Formula  Symmetry  System  Theory  Remark  Highest phonon wavenumber at q = 0 (without LO–TO splitting) [1/cm]  experimental value
Sc4InAl2N7  No. 160  -  PET-MAD-S 1.6 (machine-learned potential)  without LO-TO splitting  730  -
BSi2As  I-42d  +1.5% biaxial strain in the (001) plane  SOGGA  without LO-TO splitting  734  -
hafnium trisulfide  No. 11  -  HSE06+D3  without LO-TO splitting  554  highest zone-centre phonon = 524 cm⁻¹ (monoclinic P2_1/m, single crystal, 300 K, Raman)
niobium diarsenide  No. 12  +3% biaxial strain in the (100) plane  rev-vdW-DF2  without LO-TO splitting  270  unstrained NbAs2 (monoclinic, C2/m): highest zone-centre phonon = 300 cm⁻¹ (single crystal, 10 K, polarized Raman scattering)
indium sulfide  No. 60  -  HSE06  without LO-TO splitting  362  In2S3 (beta, I41/amd): highest zone-centre phonon = 368 cm⁻¹ (300 K, Raman)
ordered W0.5Mo0.5Pt  No. 123  on the lattice of WMoRh2  LDA  without LO-TO splitting  257  -
TaMoCo6  P4/mmm  -  MACE-MPA-0 (machine-learned potential)  without LO-TO splitting  240  -
PtS2Cl2  No. 12  +2.4% uniaxial strain along [010], other dimensions held  rVV10  without LO-TO splitting  410  -
ScTi2InC  No. 123  -  N12  without LO-TO splitting  643  -
alpha-copper indium diselenide  -  +1.6% biaxial strain in the (110) plane  PBEsol  without LO-TO splitting  205  unstrained CuInSe2 (I-42d): highest zone-centre phonon = 212 cm⁻¹ (unpolarised far-infrared reflectivity)
NiCu2Sn4  No. 12  +1% uniaxial strain along [001]  PBEsol  without LO-TO splitting  229  -
ScNbO4  Cmc21  +2.4% biaxial strain in the (001) plane  HSEsol  without LO-TO splitting  979  -